Calculated properties

MACE-MPA-0 (machine-learned potential) predicts that Pb3SSeTe in P3m1, #156 has a bulk elastic modulus of 43 GPa.

SevenNet-l3i5+D3(BJ) (machine-learned potential) predicts that ordered AlTe0.25Se0.5S0.25 in P3m1, #156 has a bulk elastic modulus of 31 GPa.

PET-OMat-S (machine-learned potential) gives ordered InP0.5As0.5 in Pm, #6 a bulk elastic modulus of 53 GPa.

MACE-MPA-0 (machine-learned potential) gives SrZrCO in P3m1, #156 a bulk elastic modulus of 94 GPa.

rev-vdW-DF2 predicts that ZrSSe in P3m1 has a bulk elastic modulus of 37 GPa.

PW91 gives ScGaN2 in P4/mmm a bulk elastic modulus of 198 GPa.

LDA predicts that NaCl-type GaN has a bulk elastic modulus of 244 GPa. In experiments on it, the bulk modulus is 208 GPa (rock salt, high-pressure phase, bulk sample, high-pressure X-ray diffraction).

WC gives cubic TiC a bulk elastic modulus of 268 GPa. Measurements on it find a bulk modulus of 242 GPa (rock-salt).

GGA-PBEsol predicts that GeTe in P63/mmc has a bulk elastic modulus of 54 GPa. Measurements on GeTe (R3m) find a bulk modulus of 49.9 GPa.

rev-vdW-DF2 gives La2GeI2 in R-3m, #166 a bulk elastic modulus of 24 GPa.

LDA predicts that B20 CoSi has a bulk elastic modulus of 253 GPa. In the lab, it shows a bulk modulus of 207 GPa.

MACE-MPA-0 (machine-learned potential) gives Ba3RhSbO7 in I4mm, #107 a bulk elastic modulus of 97 GPa.

GGA-PBEsol gives rock-salt SnS in Fm-3m a bulk elastic modulus of 62 GPa. As measured, SnS (gamma) has a bulk modulus of 86 GPa.

GGA-PBEsol predicts that FeSi-type RuSi has a bulk elastic modulus of 231 GPa.

MACE-MPA-0 (machine-learned potential) gives HfSnSi2O8 in I-4m2 a bulk elastic modulus of 205 GPa.

SevenNet-l3i5 (machine-learned potential) gives RuCoNiSi6 in I4mm, #107 a bulk elastic modulus of 172 GPa.

GGA-PBE predicts that CSi3 in P-4m2, #115 has a bulk elastic modulus of 121 GPa.

SevenNet-0 (machine-learned potential) gives tetragonal ZrO2 a bulk elastic modulus of 152 GPa. As measured, ZrO2 (P21/c) has a bulk modulus of 159 GPa (powder, 298 K, synchrotron X-ray diffraction under hydrostatic pressure).

MACE-MPA-0 (machine-learned potential) gives ordered W0.5Mo0.5N in Pmm2, #25 a bulk elastic modulus of 439 GPa.

SevenNet-0 (machine-learned potential) predicts that TiSiO4 in F-43m, #216 (lattice fixed to that of ZrSiO4) has a bulk elastic modulus of 61 GPa.

PET-MAD-S 1.6 (machine-learned potential) gives K2AgF4 in I4/mmm, #139 a bulk elastic modulus of 45 GPa.

MEAM (force field) predicts that Fe4Co3Ni in Cmmm, #65 has a bulk elastic modulus of 208 GPa.

Stillinger-Weber (force field) predicts that Cd6ZnS7 in Cm, #8 has a bulk elastic modulus of 62 GPa.

GGA-PBE gives SiGe in P-3m1 (on the lattice of SiSn) a bulk elastic modulus of 19 GPa.

PET-OMAD-S (machine-learned potential) gives InGaO3 in R3c, #161 a bulk elastic modulus of 171 GPa.

GGA-PBEsol predicts that rock-salt InN in Fm-3m, #225 (lattice fixed to that of ScN) has a bulk elastic modulus of 301 GPa. In the lab, InN (rock-salt, Fm-3m) shows a bulk modulus of 163 GPa (high-pressure phase, zero-pressure value, energy-dispersive XRD).

GGA-PBE predicts that ordered AlSb0.25As0.75 in P-43m, #215 has a bulk elastic modulus of 62 GPa.

GGA-PBEsol gives InGaAs2 in P3m1 (on the lattice of InGaSb2) a bulk elastic modulus of 17 GPa.

LDA predicts that 2H-CuInO2 in P6_3/mmc, #194 has a bulk elastic modulus of 147 GPa.

PET-OMat-S (machine-learned potential) gives Fe2CoCu in I4/mmm a bulk elastic modulus of 157 GPa.

SevenNet-l3i5 (machine-learned potential) gives NbVW2 in C2/m, #12 a bulk elastic modulus of 252 GPa.

GGA-PBE gives Co2AlO4 in Fd-3m a bulk elastic modulus of 194 GPa.